r2SCAN+rVV10 predicts that Zn2Sb6Te4Se5S2 (P-3m1) has a volume per atom of 27.6 Å³/atom.
DFT (r2SCAN) gives BaBeGeO4 (P2_1/c) a volume per atom of 13.7 Å³/atom.
DFT (r2SCAN) predicts that Rb2MgZn2Si2H12 (R-3m) has a volume per atom of 16.7 Å³/atom.
DFT (r2SCAN) gives In8Ge7O24(CO4) (Pm) a volume per atom of 12.5 Å³/atom.
DFT (LDA) predicts that TaNiPd2 (I4/mmm) has a volume per atom of 13.7 Å³/atom.
DFT (r2SCAN) predicts that ScZnPO (R-3m) has a volume per atom of 14.7 Å³/atom.
DFT (r2SCAN) predicts that Zr3CN2 (I4/mmm) has a volume per atom of 12.4 Å³/atom.
DFT (r2SCAN) gives CsAg2I3 (P21) a volume per atom of 38.4 Å³/atom. Measurements on CsAg2I3 (Pnma) find a volume of 39.52 Å³/atom (diffraction).
r2SCAN+rVV10 predicts that In2CrMo5S6 (Pm) has a volume per atom of 19.7 Å³/atom.
r2SCAN+U predicts that V2MoO7 (Pa-3) has a volume per atom of 16.6 Å³/atom.
r2SCAN+rVV10 gives Cs2In2SiP4 (Ibam) a volume per atom of 28.4 Å³/atom.
DFT-PBEsol predicts that Ca2La3Si3 (P63/mcm) has a volume per atom of 27.7 Å³/atom.
DFT (r2SCAN) gives Mn2Ir3Ga2 (Immm) a volume per atom of 14.0 Å³/atom.
hybrid DFT (HSE06) predicts that sodalite-type Sr4Al6O12Se has a volume per atom of 17.6 Å³/atom.
hybrid DFT (HSE06) predicts that LiAg2CeF6 (Fm-3m) has a volume per atom of 15.3 Å³/atom.
hybrid DFT (HSE06) predicts that MnHfW3O12 (R-3) has a volume per atom of 19.7 Å³/atom.
DFT (r2SCAN) gives Sc3InB4Sb2 (P-3m1) a volume per atom of 16.3 Å³/atom.
DFT (r2SCAN) predicts that Pt2Ti13N12 (R-3m) has a volume per atom of 10.2 Å³/atom.
DFT (r2SCAN) predicts that KTl3Cr2V2Cl10F2 (P1) has a volume per atom of 24.6 Å³/atom.
DFT (r2SCAN) gives Sc3InO6 (Ia-3) a volume per atom of 12.2 Å³/atom.
HSE06+D3 predicts that SbAsTe3 (C2/m) has a volume per atom of 28.7 Å³/atom.
r2SCAN+rVV10 predicts that Ba8MnFe3S16 (Pm) has a volume per atom of 25.6 Å³/atom.
DFT (r2SCAN) predicts that RuTaO4 (C2/m) has a volume per atom of 11.2 Å³/atom.
DFT (r2SCAN) predicts that Pa2GeO6 (P-1) has a volume per atom of 14.2 Å³/atom.